Simulation summary

Ti2Ni5Cu (I4/mmm) | DFT (r2SCAN) | volume per atom 12 Å^3/atom
Ba2CuAs3 (Fmmm, orthorhombic) | r2SCAN+rVV10 | volume per atom 27 Å^3/atom
ordered YGe0.5Si0.5 (Amm2, orthorhombic) | DFT (r2SCAN) | volume per atom 22 Å^3/atom
Rb2MnSnO4 (I-4, tetragonal) | r2SCAN+U | volume per atom 19 Å^3/atom
TaNb2Si6 (C222, orthorhombic) | DFT (r2SCAN) | volume per atom 15 Å^3/atom
CaMnNiP2 (I-4m2, tetragonal) | DFT (r2SCAN) | volume per atom 15 Å^3/atom
HfAuZn11 (C2/m, monoclinic) | DFT (r2SCAN) | volume per atom 15 Å^3/atom
ordered Ba2Sr0.25Ca0.75WO6 (P-1, triclinic) | DFT (r2SCAN) | volume per atom 15 Å^3/atom
ordered Rb1.5Li0.5USe3 (C2/m, monoclinic) | r2SCAN+rVV10 | volume per atom 30 Å^3/atom
VPtSi (Pnma, orthorhombic) | DFT (r2SCAN) | volume per atom 14 Å^3/atom
ordered MgTe0.5S0.5 (R3m, rhombohedral) | r2SCAN+rVV10 | volume per atom 28 Å^3/atom
Rb3CuF5 (P4/mbm, tetragonal) | DFT (r2SCAN) | volume per atom 19 Å^3/atom
C5H4CuN3O (Pnma, orthorhombic) | r2SCAN+rVV10 | volume per atom 10 Å^3/atom; vs observed: volume 11.05 Å³/atom (295 K, diffraction)
Ag3NpCl8 (R-3m, rhombohedral) | r2SCAN+rVV10 | volume per atom 25 Å^3/atom
SrCu(TeO3)2 (C2/c, monoclinic) | DFT (r2SCAN) | volume per atom 17 Å^3/atom; vs observed: SrCu(TeO3)2 (P4132): volume 16.17 Å³/atom (diffraction)
Rh3Se4 (C2/m, monoclinic) | DFT (r2SCAN) | volume per atom 19 Å^3/atom